Simulation summary

Compound	Space group	System	Functional	Result	expt.
InAlPAs	P3m1	+1.5% (0001) biaxial strain	PBEsol	strain normal to the (0001) plane -0.754 %	-
barium fluoride (BaF<sub>2</sub>)	Fm-3m	lattice fixed to that of PbF<sub>2</sub>	PBE	hole mass (harmonic mean over directions) 3.211 m_e	-
gold (Au)	-	pressure: 2 GPa	PBEsol	volume 17 Å³/atom	Au (Fm-3m) at ambient pressure: volume 16.88 Å³/atom (293 K, diffraction)
CaBe<sub>2</sub>P<sub>2</sub>	P-3m1	lattice fixed to that of CaBe<sub>2</sub>As<sub>2</sub>	PBEsol	hole mass (harmonic mean over directions) 0.278 m_e	-
HfZrCN	P4/mmm	-	PBE	density of states within about 0.2 eV of the Fermi level 0.238 states/eV per atom; mean Fermi velocity 8.446 10⁵ m/s	-
copper (Cu)	-	-1.6% (001) biaxial strain	vdW-DF-cx	volume 11 Å³/atom	unstrained Cu (Fm-3m): volume 11.81 Å³/atom (diffraction)
NbW3	Pm-3m	-	PBEsol	volume 16 Å³/atom	-
In<sub>4</sub>P<sub>3</sub>As	P-4m2	-	PBEsol	volume 26 Å³/atom	-
Ta<sub>2</sub>GeSi<sub>3</sub>	P4mm	-	r2SCAN	phonon-limited resistivity at 300 K 11 μΩ cm	TaGe0.5Si1.5 (alloy, P6222): resistivity 73 μΩ cm (298 K)
CdHgTe2	P3m1	-	PBEsol	energy of formation -0.3 eV/atom	-
RuIr	P-3m1	-	PBEsol	energy of formation 0.0 eV/atom	-
Ta	Im-3m	+3% biaxial strain in the (001) plane, other dimensions held	PBEsol	mean distance to the nearest neighbour 2.900 Å; shortest distance from Ta to its first shell of neighbours 2.900 Å; longest distance from Ta to its first shell of neighbours 2.900 Å	-